orthorhombic tridymite (silicon(IV) oxide) [C2221] (+2% uniaxial strain along [010]) was studied in LDA (remark: doubtful), where its hole effective mass (harmonic mean over directions) equals 2.323 m₀.

Within HSE06@PBE, CaC2-type barium dioxide (-1.5% uniaxial strain along [110]) is found to have a computed Eg (direct) of 3.914 eV.

Within EAM (force field), TiMo [Cmmm] (+3.38% shear strain between [100] and [010]) (remark: doubtful: it relaxed to a cell whose proportions differ from the given one's by over 8%) is found to have a wavenumber of the lowest-lying optical phonon at the Brillouin zone centre (negative if imaginary) of 114.7 1/cm.

Within rev-vdW-DF2, MoNbSe4 [P-6m2] (-0.75% biaxial strain in the (0001) plane) is found to have a V/N of 21.0 Å^3/atom.

Within PET-MAD-S 1.6 (machine-learned potential), zinc-blende cadmium(II) selenide is found to have a V/N of 28.9 Å^3/atom. Experiment gives CdSe (P63mc) a volume of 28.05 Å³/atom (diffraction).

BaHfO6PbZr [Pmmm] (-1% uniaxial strain along [010]) was studied in rSCAN (remark: doubtful), where its electron band mass equals 0.64 m₀.

Within PET-OMAD-S (machine-learned potential), O6Pb2SnZr [Amm2] is found to have a V/N of 14.0 Å^3/atom.

Within PBEsol, baddeleyite-type hafnium(IV) oxide (at 3 GPa) is found to have a V/N of 11.1 Å^3/atom. Experimentally, HfO2 (P21/c) at ambient pressure has a volume of 11.53 Å³/atom (diffraction).

BaEuO6Ti2 [I-42m] was studied in HSE06, where its maximum site-projected spin moment equals 6.736 μB.

Within r2SCAN, Cs2O12SrV4 [P4/mmm] (-1.5% uniaxial strain along [001]) is found to have a V/N of 18.5 Å^3/atom. Experiment gives unstrained Cs2O12SrV4 (P4/mmm) a volume of 18.41 Å³/atom (diffraction).

Within PBEsol, GaIn3 [Cmmm] is found to have a V/N of 23.5 Å^3/atom.

InGaZnO4 (indium gallium zinc oxide) [R3m] (-3.6% uniaxial strain along [0001], other dimensions held) was studied in BLYP, where its E_strained − E_unstrained equals 11.75 meV/atom and its longitudinal stress in uniaxial tension (+) or compression (−) equals -8.487 GPa.

Within PET-OMat-S+D3(BJ) (machine-learned potential), HgZnSTe [Pmm2] (-0.8% biaxial strain in the (001) plane) is found to have a wavenumber of the lowest-lying optical phonon at the Brillouin zone centre (negative if imaginary) of 25.51 1/cm.

Within MACE-MPA-0 (machine-learned potential), Ag2CoCu [P2/m] (remark: without LO-TO splitting) is found to have a highest-frequency Γ mode without LO–TO splitting of 211 1/cm.

Within PBEsol, CdFeTe2 [P-4m2] (+3% biaxial strain in the (001) plane, other dimensions held) is found to have a maximum site-projected spin moment of 3.219 μB.

AgLuSe2 [P212121] (+2.4% uniaxial strain along [100], other dimensions held) was studied in PET-OMat-S (machine-learned potential), where its E_strained − E_unstrained equals 3.123 meV/atom and its longitudinal stress in uniaxial tension (+) or compression (−) equals 1.676 GPa.

Within HSE03, an isolated sheet of MoTe4W (+1.2% biaxial strain in its plane) is found to have a computed E_gap of 1.39 eV.

Ca2O6SnTi [P4/mmm] was studied in HSE03, where its computed Eg (direct) equals 3.824 eV.

Within LDA, LiSbSe2 [Pmmm] (remark: doubtful: it includes the strain energy of another functional's geometry) is found to have a ΔE relative to the I41/amd configuration of 49.80 meV/atom.

GeN8Si5 [Pm] (+1.5% uniaxial strain along [100]) was studied in PBEsol, where its unit-cell edge length a equals 7.812 angstrom, its lattice parameter b equals 2.943 angstrom, its cell length c equals 7.720 angstrom, its theoretical density equals 3.523 g/cm3, its nearest-neighbor distance averaged over all atoms equals 1.750 angstrom and its shortest N–X distance (X in the first shell) equals 1.723 angstrom.

ZrSiO4 (zirconium(IV) silicate) [Pmma] was studied in r2SCAN, where its electron band mass equals 0.95 m₀.

Within PET-OMAD-S (machine-learned potential), GaP6Sb [R3m] (-2% biaxial strain in the (0001) plane) is found to have a V/N of 18.6 Å^3/atom.

Within PBE, La4Al3FeO12 [Im-3m] (remark: doubtful) is found to have a unit-cell edge length a of 7.628 angstrom, a shortest Al–X distance (X in the first shell) of 1.891 angstrom and a distance from Al to its farthest first-shell neighbor of 1.907 angstrom.

Within WC, O6SnSrZr2 [Pmm2] is found to have an enthalpy of formation of -3.10 eV/atom.

Within PBE, WC-type vanadium(III) nitride [P-6m2] (remark: doubtful) is found to have a mean density of states in a window of roughly ±0.2 eV centred on EF of 0.152 states/eV per atom.

Within CHGNet 0.3.0 (machine-learned potential), antifluorite dimagnesium germanide [Fm-3m] is found to have a V/N of 22.1 Å^3/atom.

Within HSE06, C2GeSi [P3m1] (+2% biaxial strain in the (0001) plane) is found to have a computed Eg (direct) of 4.131 eV.

Within PET-OMat-S (machine-learned potential), AsBInN [R3m] is found to have a V/N of 15.3 Å^3/atom.

Within vdW-DF-C09, an isolated sheet of P (elemental phosphorus) (-1.6% biaxial strain in its plane) is found to have a wavenumber of the lowest-lying optical phonon at the Brillouin zone centre (negative if imaginary) of 86.24 1/cm.

Within HSE06@PBE, CaCH2S3Cl [C2/m] is found to have a computed E_gap of 1.26 eV.

zinc-blende beryllium monoxide (-0.8% biaxial strain in the (111) plane) was studied in PBE, where its V/N equals 6.9 Å^3/atom. In experiments on unstrained BeO (P63mc), the volume is 6.90 Å³/atom (diffraction).

Within PBEsol, AgAsClIn [P3m1] (-1% biaxial strain in the (0001) plane) (remark: without LO-TO splitting) is found to have a highest-frequency Γ mode without LO–TO splitting of 239 1/cm.